Calculations on Zn4AsTeSeI (space group I-4) with SCAN yield a crystallographic density Dx of 5.35 g/cc. Calculations on the Cr-Mn-Pd compound CrMn₂Pd (space group No. 51) with r2SCAN yield a magnetization M of 0.00 μ_B/atom. With PBEsol, we obtain for the (210) surface of Nb5As4 (space group I4/m) a WF of 3.99 eV. Calculations on the cobalt aluminum silicide Co₅AlSi₂ (space group No. 123) with PBEsol yield a mean atomic volume of 10.6 Å³ per atom. With r2SCAN, we obtain for the (213̄0) face of Co-Rh compound Co₂Rh (space group No. 194) a WF of 4.45 eV. With the RPA on the spins' coupling (on r2SCAN+U's orbitals), we obtain for Sr2YFe3O8 (space group P4/mmm) a FM stabilisation energy in the random-phase approximation (RPA) of -252 meV per magnetic atom. With DD-r2SCANH, we obtain for the thulium scandium sulfide Tm₃ScS₆ (space group No. 206) (remark: 4f levels left out) a calculated bandgap of 3.57 eV. With r2SCAN+U, we obtain for Cu24Fe2O15 (space group C2) a mean atomic volume of 13.2 Å³ per atom. With r2SCAN, we obtain for the manganese iron boride Mn₃FeB₁₆ (space group No. 10) a N(EF) of 0.07 per eV per atom. Calculations on SiO₂ (space group No. 87) with HSE06 yield a calculated direct band gap of 8.51 eV. Experimentally, SiO2 (P42/mnm) has an optical gap of 8.75 eV (single crystal, 290 K, optical absorption threshold). With r2SCAN, we obtain for VN (space group P63/mmc) a max. atomic moment of 0.78 μB, a spontaneous magnetization of 0.00 T, a magnitude of the spin polarization at the Fermi level of 0.00 % and a magnetic energy difference ΔE = E_other − EFM (lowest-energy other order) of -28 meV per magnetic atom. Calculations on the (202̄3) face of scandium zirconium sulfide Sc₄Zr₅S₉ (space group No. 187) with r2SCAN+rVV10 yield a specific surface energy of 1.58 J m⁻².